Crystal	Space group	observed	Functional	Remark	Result
BaNiTiS3	Cmcm, No. 63	-	r2SCAN	metallic, and in good metals electrons carry most of the heat	Pugh ratio (K/G) 1.66; compressional wave velocity 5.32 km/s; speed of sound (transverse waves) 3.07 km/s; mean sound velocity v_m 3.41 km/s; θ_D 378 K; κ_L,min 0.88 W m-1 K-1
La2BiNiO6	P2_1/c, No. 14	-	HSE06	-	largest magnitude of the magnetisation integrated over one Ni-centred atomic sphere 1.65 μB; largest magnitude of the magnetisation integrated over one Bi-centred atomic sphere 0.12 μB
pentatitanium trisilicide	I4/mcm, No. 140	Ti5Si3 (P63/mcm): bulk modulus = 140 GPa (single crystal, Hill average of elastic constants measured by resonance)	r2SCAN	-	log-log slope of magnetic moment versus volume 3.09; bulk modulus under hydrostatic loading 139 GPa
MnFe6P4	P-6m2, No. 187	-	r2SCAN	-	mean atoms-in-molecules (AIM) charge on Mn 0.95 e; mean atoms-in-molecules (AIM) charge on Fe 0.38 e; mean atoms-in-molecules (AIM) charge on P -0.81 e
FeAsP	P2_1/c, No. 14	-	r2SCAN	-	Fe 3d electron count per atom (filled states) 7.0; iron 3d band centre (filled states only, valence band top at zero) -1.51 eV; As 4s electron count per atom (filled states) 1.7; arsenic 4s band centre (filled states only, valence band top at zero) -10.82 eV; As 4p electron count per atom (filled states) 3.4; arsenic 4p band centre (filled states only, valence band top at zero) -3.61 eV
Ca3Fe3N5	P-1, No. 2	-	r2SCAN	-	mean atoms-in-molecules (AIM) charge on Ca 1.47 e; mean atoms-in-molecules (AIM) charge on Fe 1.23 e; mean atoms-in-molecules (AIM) charge on N -1.62 e
Ca2BiCrO6	P2_1/m, No. 11	-	r2SCAN+U	-	size of the spin moment per chromium atom with spin-orbit interaction included 2.44 μB
Y3CoC4	P-1, No. 2	-	r2SCAN	-	ΔH_f -0.34 eV/atom
IrPdZnGa	P4mm, No. 99	-	r2SCAN	metallic, and in good metals electrons carry most of the heat	Pugh ratio (K/G) 3.06; compressional wave velocity 4.68 km/s; speed of sound (transverse waves) 2.23 km/s; mean sound velocity v_m 2.51 km/s; θ_D 311 K; κ_L,min 0.88 W m-1 K-1
LiRhCu6	P-6m2, No. 187	-	r2SCAN	-	imaginary part of the interband dielectric function at 3 eV 11; imaginary part of the interband dielectric function at 5 eV 5.3
CsRb(SeH)2	Pm	-	r2SCAN+rVV10 shifted to the HSE06 gap	-	refractive index n for 589 nm light polarised at 43° to the c axis 1.80; n_b(589 nm) 1.82; refractive index at 589 nm in a direction 30° from the a axis 1.82
SrMgIn2Ga	I-4m2, No. 119	-	r2SCAN	-	width of the hyperbolic frequency range 0.17 eV; interband ε_2 averaged over 800–2500 nm 26
FeC6N2H4Br2	Pmc2_1, No. 26	-	r2SCAN+rVV10	-	electron band mass 3.70 m0
NdNiGe2	Cmcm, No. 63	-	r2SCAN	-	volume-normalized absorption cross section of a small nanosphere in water (400–700 nm) 15 μm²/μm³; volume-normalized absorption cross section of a small nanosphere in water (700–1350 nm) 6.7 μm²/μm³
MgAl2Se4	I-42m, No. 121	-	HSE06	-	calculated minimum direct energy gap 3.19 eV; calculated band gap with SOC 3.09 eV
CaNiIO6	P312	-	r2SCAN	-	ΔH_f -1.31 eV/atom
SrEuI2F2	P4mm, No. 99	-	r2SCAN+rVV10	-	electron band mass 0.61 m0
BaPt4Ge12	Im-3, No. 204	-	r2SCAN	-	electronic density of states at the Fermi level N(E_F) 0.51 per eV per atom
Ti3Te2	I4/mmm, No. 139	-	r2SCAN+rVV10	-	cell volume per atom 22.1 Å³/atom
Fr2TlAuCl6	Fm-3m, No. 225	-	r2SCAN+rVV10	-	volume-normalized absorption cross section of a small nanosphere in water (400–700 nm) 20 μm²/μm³; volume-normalized absorption cross section of a small nanosphere in water (700–1350 nm) 17 μm²/μm³
Ta6S	C2/c, No. 15	-	r2SCAN	-	tantalum 5d density of states at the Fermi energy per eV per tantalum atom 0.55; sulfur 3p density of states at the Fermi energy per eV per sulfur atom 0.067
Sc4CoSe	Pnma	-	r2SCAN	-	net magnetic moment μ 0.00 Bohr magnetons per atom
Bi4Ta3O14	C2/c	-	r2SCAN	-	volume magnetization μ_0M 0.039 T; degree of spin polarisation at the Fermi energy -77 %
BiSbO3	Pnnm, No. 58	-	HSE06	-	calculated minimum direct energy gap 3.80 eV; calculated band gap with SOC 3.48 eV; calculated minimum vertical band gap in the presence of SOC 3.50 eV